{"compound": "ilmenite-type LiTaO3", "space_group": "R-3", "measured": "LiTaO3 (rhombohedral, R3c): formation enthalpy = -1416 kJ/mol (powder, 298 K, oxide melt solution calorimetry with thermochemical cycle)", "method": "LDA", "formation energy [eV per atom]": -3.09}
{"compound": "Ag2GaAlS4", "space_group": "Ama2, orthorhombic", "method": "PBEsol", "formation energy [eV per atom]": -0.56}
{"compound": "Ti2IrRuSi4", "space_group": "Pm, monoclinic", "method": "PBEsol", "formation energy [eV per atom]": -0.60}
{"compound": "NbOsO4", "space_group": "Cmmm, orthorhombic", "method": "SCAN", "remark": "doubtful: it includes the strain energy of another functional's geometry", "formation energy [eV per atom]": -1.78}
{"compound": "WS", "space_group": "P-6m2, hexagonal", "method": "LDA", "formation energy [eV per atom]": -0.12}
{"compound": "CdZnSe2", "space_group": "P3m1, trigonal", "method": "PBE+D4", "formation energy [eV per atom]": -0.59}
{"compound": "KScZr2O6", "space_group": "Amm2, orthorhombic", "method": "MACE-MPA-0+D3(BJ) (machine-learned potential)", "formation energy [eV per atom]": -3.20}
{"compound": "InB3N2P2", "space_group": "Cm, monoclinic", "method": "rev-vdW-DF2", "formation energy [eV per atom]": -0.13}
{"compound": "TiSn2S3Se3", "space_group": "P3m1, trigonal", "method": "LDA", "remark": "doubtful: it includes the strain energy of another functional's geometry", "formation energy [eV per atom]": -0.68}
{"compound": "Zr4LiAlC2", "space_group": "P-6m2, hexagonal", "method": "PBE", "formation energy [eV per atom]": -0.54}
{"compound": "NiGe", "space_group": "F-43m", "method": "PBE", "formation energy [eV per atom]": 0.27}
{"compound": "Hf2Ti2VN5", "space_group": "I4/mmm, tetragonal", "method": "LAK", "remark": "doubtful: it includes the strain energy of another functional's geometry", "formation energy [eV per atom]": -1.62}
{"compound": "Sr2Au2SiGe", "space_group": "Pmm2", "method": "PBEsol", "formation energy [eV per atom]": -0.68}
{"compound": "FeS", "space_group": "P4/nmm", "measured": "FeS (phase not stated): formation enthalpy = -96.2 kJ/mol, or -0.499 eV/atom (298 K)", "method": "rev-vdW-DF2", "formation energy [eV per atom]": -0.62}
{"compound": "LiIn2", "space_group": "P-3m1, trigonal", "method": "PBE", "formation energy [eV per atom]": -0.16}
{"compound": "IrNi3Si8", "space_group": "P4/mmm, tetragonal", "method": "PBE", "formation energy [eV per atom]": -0.39}
{"compound": "AgInAsCl", "space_group": "R3m, rhombohedral", "method": "PBEsol", "formation energy [eV per atom]": -0.29}
{"compound": "AlBNAs", "space_group": "R3m, rhombohedral", "method": "r2SCAN", "formation energy [eV per atom]": -0.30}
{"compound": "HfZr3C2N2", "space_group": "Cm, monoclinic", "method": "PET-OMAD-S (machine-learned potential)", "formation energy [eV per atom]": -1.53}
{"compound": "Pt3NiGeSi3", "space_group": "Pm, monoclinic", "method": "PBE", "remark": "doubtful: it includes the strain energy of another functional's geometry", "formation energy [eV per atom]": -0.54}
{"compound": "InScN2", "space_group": "Cm, monoclinic", "method": "PET-OMAD-S (machine-learned potential)", "formation energy [eV per atom]": -0.89}
{"compound": "FeCo2Pt", "space_group": "Pmm2", "method": "PBEsol", "formation energy [eV per atom]": -0.03}
{"compound": "Mn4N", "space_group": "Pm-3m, cubic", "measured": "formation enthalpy = -130.5 kJ/mol (298 K, nonstoichiometric compound)", "method": "PBEsol", "remark": "doubtful", "formation energy [eV per atom]": -0.22}
{"compound": "B2NAs", "space_group": "Amm2, orthorhombic", "method": "PBE+D3(BJ)", "formation energy [eV per atom]": 0.11}
{"compound": "VTi3Si4", "space_group": "Pm", "method": "r2SCAN+rVV10", "remark": "doubtful: it includes the strain energy of another functional's geometry", "formation energy [eV per atom]": -0.71}
{"compound": "Ga2TeSe", "space_group": "P63mc", "method": "r2SCAN+D3(BJ)", "formation energy [eV per atom]": -0.52}
{"compound": "BVCSn", "space_group": "P3m1, trigonal", "method": "PBEsol", "remark": "doubtful: it includes the strain energy of another functional's geometry", "formation energy [eV per atom]": 0.24}
{"compound": "Mn2SbCl", "space_group": "P3m1, trigonal", "method": "PBEsol", "remark": "doubtful: the cell's symmetry or starting geometry may have kept it from a lower structure", "formation energy [eV per atom]": 0.25}
{"compound": "GeSb2Se2Te2", "space_group": "I-4m2, tetragonal", "method": "SevenNet-0 (machine-learned potential)", "formation energy [eV per atom]": -0.11}
{"compound": "FeRu", "space_group": "R-3m, rhombohedral", "method": "PBEsol", "remark": "not the ground state", "formation energy [eV per atom]": 0.18}
{"compound": "CuPt-ordered In2PAs", "method": "PBEsol", "formation energy [eV per atom]": -0.21}
{"compound": "CdSn5O6", "space_group": "Cmm2, orthorhombic", "method": "rev-vdW-DF2", "formation energy [eV per atom]": -1.36}